Calculated properties

Formula; Space group; measured; Method; Elastic constant C33 [GPa]; Elastic constant C44 [GPa]; Poisson's ratio (Hill average); Longitudinal speed of sound in a polycrystal [km/s]; Transverse speed of sound in a polycrystal [km/s]; Elastic Debye temperature [K]
Mg₃Ni₂In₂; R3̄m; -; HSE06; 113.7; 31.61; 0.321; 4.479; 2.298; 294.7
Ba₂CoLiN; P4/mmm; -; PBEsol; 224.6; 18.45; 0.274; 4.130; 2.305; 267.9
CoPd₅Si₃; I4̄m2; -; PBEsol; 296.4; 51.63; 0.353; 5.577; 2.660; 365.5
Zr3Ti3CoSeS; P-6; -; r2SCAN; 237.6; 100.7; 0.263; 6.243; 3.538; 458.0
Mg₅RhAg; P4/mmm; -; r2SCAN; 75.15; 30.55; 0.315; 4.831; 2.509; 309.9
alpha-quartz GeO2; P3121; "C33 118.8 GPa (single crystal, Brillouin scattering), C44 38.6 GPa (single crystal, Brillouin scattering), longitudinal speed of sound 4.1 km/s (α-quartz, polycrystal), transverse speed of sound 2.55 km/s (α-quartz, polycrystal); GeO2 (amorphous, vitreous): Poisson's ratio 0.197 (298 K); GeO2 (tetragonal, P42/mnm): Debye temperature 870 K"; PBEsol; 103.0; 31.00; 0.235; 4.059; 2.389; 330.0
Cd4HgZnSe6; P3m1; -; SG4; 87.41; 12.66; 0.371; 3.465; 1.567; 174.5
IrRu₄Ag; P3m1; -; r2SCAN; 430.1; 67.85; 0.305; 5.569; 2.948; 404.9
CaIrFeP₂; I4̄m2; -; PBEsol; 170.2; 92.70; 0.219; 5.780; 3.466; 465.3
Mo₂CrTiN₄; P3̄m1; -; r2SCAN; 758.5; 223.7; 0.236; 9.134; 5.366; 837.6
ReIr₈; I4/mmm; -; r2SCAN; 638.8; 285.9; 0.236; 5.603; 3.292; 448.3
Cs₃ClBr₂; P3̄m1; -; r2SCAN; 16.47; 9.88; 0.308; 2.401; 1.264; 116.8